Computed values

DFT (PBEsol) run on CsCl-type PdCu, +2% biaxial strain in the (001) plane finished: calculated bandgap = 0.00 eV; vs expt.: unstrained PdCu (Pm-3m): band gap 0 eV (metallic, no gap)
GW (G₀W₀@PBE) run on cubic perovskite lead metastannate [Pm3̄m] finished: calculated bandgap = 2.64 eV; vs expt.: PbSnO3 (Fd-3m): band gap 2.8 eV (powder, UV-vis diffuse reflectance)
HSEsol run on HfSnO₄ [P4̄2₁m], on the lattice of SnGeO4 finished: calculated bandgap = 5.62 eV
DFT (PBEsol) run on LaY3O6 [Cm], +1.6% uniaxial strain along [001], other dimensions held finished: calculated bandgap = 3.94 eV